HSE06 gives CuAuSn [P4_2/mmc] a volume of 19.4 Å³/atom.
r2SCAN predicts that Nb2Sn [Cmmm] has a volume of 19.0 Å³/atom.
rev-vdW-DF2 gives Se [I4/mmm] (remark: doubtful) a volume of 25.4 Å³/atom. Experiment gives Se (P21/c) a volume of 30.28 Å³/atom (diffraction).
SevenNet-0 (machine-learned potential) gives HfNiCuSi2 [I-4m2] a volume of 13.9 Å³/atom.
AM05 predicts that Ca2GeO4 [Pbam] has a volume of 11.8 Å³/atom. When Ca2GeO4 (Pnma) is measured, the volume is 14.46 Å³/atom (295 K, diffraction).
HSE06 gives Cd2Mg3S3Se2 [R3m] a volume of 25.2 Å³/atom.
r2SCAN+SOC predicts that ZrPtGa [P63/mmc] has a volume of 17.1 Å³/atom.
PET-OMAD-S (machine-learned potential) gives TiIrZnCu [F-43m] a volume of 13.6 Å³/atom.
optPBE-vdW gives Be2Cd2SeTe3 [Fmm2] a volume of 27.7 Å³/atom.
PBEsol predicts that Sr3Au2Mg2P4 [P-3m1] has a volume of 22.6 Å³/atom.
HSE12 gives Ba2TaO4 [I4/mmm] (at 2 GPa) a volume of 15.7 Å³/atom.
MACE-MPA-0 (machine-learned potential) predicts that Hf2GaN [R3m] (at 5 GPa) has a volume of 15.1 Å³/atom.